Simulation summary

At the r²SCAN level, Ca₂H₃PO₆ (P6̄2m, no. 189) (uniaxial strain ε = +3.6% along [0001]) shows a volume per atom of 10.6 Å³ per atom.
At the PBE+D3(BJ) level, WMo₃S₆Se₂ (Cm, no. 8) shows a calculated energy band gap of 0.71 eV.
According to PBE+D3(BJ), ordered In₀.₇₅Ga₀.₂₅Se (P3m1, no. 156) has a volume per atom of 28.0 Å³ per atom.
According to GGA-PBE, ScBN₂ (C2/m, no. 12) has a ΔHf of -0.66 eV/atom.
At the PBE+D3(BJ) level, TaWS₄ (P6̄m2, no. 187) shows a cell parameter a of 3.228 Å, a unit cell dimension c of 12.03 Å, a density of 7.543 g/cm3, an average distance from each atom to its closest neighbor of 2.436 Å, a d_min(W–first shell) of 2.422 Å and a longest center-to-vertex distance in the W coordination polyhedron of 2.422 Å.
At the r²SCAN level, LiBiO3 (R-3c) (at 2.5 GPa) shows a volume strain εV of -1.950 %.
As measured, unstrained SnSe2 (trigonal, P-3m1) has an electron mass of 2.9 m_e (density-of-states). At the TASK level, 1T-SnSe₂ (P3̄m1, no. 164) (+3.6% [11̄00]/[0001] shear strain) (remark: doubtful) shows an average electron effective mass of 0.37 m0.
In the lab, CoSi2 (Fm-3m) shows a volume of 12.87 Å³/atom (diffraction). At the LAK level, fluorite-type CoSi₂ (Fm3̄m, no. 225) shows a volume per atom of 12.7 Å³ per atom.
According to SCAN, TiHfNbN₃ (P3m1, no. 156) (cell parameters taken from TiTaNbN₃) has a mean density of states in a window of roughly ±0.2 eV centred on EF of 0.369 states/eV per atom.
According to HSE, a two-dimensional (2D) nanosheet of BN (in-plane εxx = εyy = +0.75%) has a calculated energy band gap of 5.65 eV.
According to GGA-PBEsol, YAlSe₃ (R32, no. 155) (under biaxial strain of -2% in the (0001) plane) has an E(ε) − E(0) of 6.494 meV per atom and an average in-plane stress (tensile positive) of -2.146 GPa.
At the PET-MAD-S 1.6 (machine-learned potential) level, Li₂Zn₃Te₄ (P4̄3m, no. 215) (under biaxial strain of +0.8% in the (111) plane) shows an E(ε) − E(0) of 0.762 meV per atom and an average in-plane stress (tensile positive) of 0.554 GPa.